* CdHgZnTe3(010) surface in Imm2, 6.9 Å slab: HSE06@PBE calculated E_g (direct) 1.815 eV
* Bi3SbTe6 in Cm, atomically thin sheet, 2-layer slab: PBEsol+D3 calculated E_g (direct) 0.608 eV
* rhombohedral tungsten disulfide: DFT-r2SCAN calculated E_g (direct) 2.059 eV; vs observed: smallest direct gap = 2.06 eV (3R, 77 K, A exciton transition energy, exciton binding not added)
* alpha-lithium gallate(11-20) surface, 5.8 Å slab: HSE06@PBE calculated E_g (direct) 4.274 eV; vs observed: bulk LiGaO2 (Pna21): band gap = 5.6 eV (powder, optical band gap)
* CdZn2O3 in Imm2: HSE06@PBE calculated E_g (direct) 1.729 eV
* diamond cubic Si in Fd-3m, (001) surface, 4.1 Å film, hydrogen-capped: HSE06@PBE calculated E_g (direct) 3.386 eV; vs observed: bulk Si (Fd-3m): smallest direct gap = 3.4 eV (298 K, at Γ)
* alpha-molybdenum trioxide, atomically thin sheet, 1-layer-thick film: DFT-r2SCAN calculated E_g (direct) 2.885 eV; vs observed: MoO3 (orthorhombic alpha-MoO3, Pnma): smallest direct gap = 3.2 eV (nanostructure, diffuse reflectance spectroscopy)
* AlBN2 in R3m, (11-20) surface, 7.1 Å film: HSE06@PBE calculated E_g (direct) 3.550 eV
* SnSiGe2 in I-42d: HSE06@PBE calculated E_g (direct) 1.037 eV
* HfZr3Se8 in P-3m1, atomically thin sheet, 3-layer slab: GLLB-SC calculated E_g (direct) 0.938 eV
* gallium(III) telluride (Ga2Te3) in Cc, (010) facet, 6.4 Å slab: PBEsol+D3 calculated E_g (direct) 0.845 eV
* germanium monosulfide (GeS) in R3m: DFT-HSE06 calculated E_g (direct) 0.428 eV; vs observed: GeS (Pnma): smallest direct gap = 1.6 eV (single crystal, room-temperature absorption)
* pyrite-type PtP2 in Pa-3, (001) surface, 5.7 Å film: DFT-PBEsol calculated E_g (direct) 0.500 eV
* PbMgSSe(11-20) surface in R3m, 4.0 Å slab: optB88-vdW calculated E_g (direct) 2.694 eV
* BiNbC2 in R3m: vdW-DF calculated E_g (direct) 0.991 eV
* β-mercury sulfide(110) surface, 8.3 Å slab: PW91 calculated E_g (direct) 0.836 eV; vs observed: HgS (F-43m): optical gap = 0.54 eV (film, absorption edge from transmission and reflection)
* SnSi3(100) surface in P2/m, 22.8 Å thick hydrogen-passivated film: HSE06@PBE calculated E_g (direct) 0.927 eV
* Sr2ZrSnO6 in P4/mbm, (100) surface, 5.8 Å film: HSE03 calculated E_g (direct) 4.042 eV
* zinc-blende gallium nitride(110) surface in F-43m, 9.7 Å slab: HSE06@PBE calculated E_g (direct) 2.632 eV; vs observed: bulk GaN (zincblende, F-43m): band gap = 3.3 eV (0 K, direct)
* AlIn5N6(10-10) surface in P31m, 5.3 Å slab: HSE06@PBE calculated E_g (direct) 1.182 eV
* InBNSb(11-20) surface in R3m, 3.6 Å slab: DFT (LDA) calculated E_g (direct) 1.345 eV
* SnPtSe4 in P2_1/m, atomically thin sheet, 1-layer-thick film: HSE06@PBE calculated E_g (direct) 1.797 eV
* karrooite (magnesium dititanate), (001) facet, 5.0 Å slab: DFT-PBE calculated E_g (direct) 3.074 eV; vs observed: bulk MgTi2O5 (Cmcm): band gap = 3.6 eV (298 K)
* Ba2PCl(11-20) surface in R-3m, 11.4 Å slab: DFT-PBE calculated E_g (direct) 0.834 eV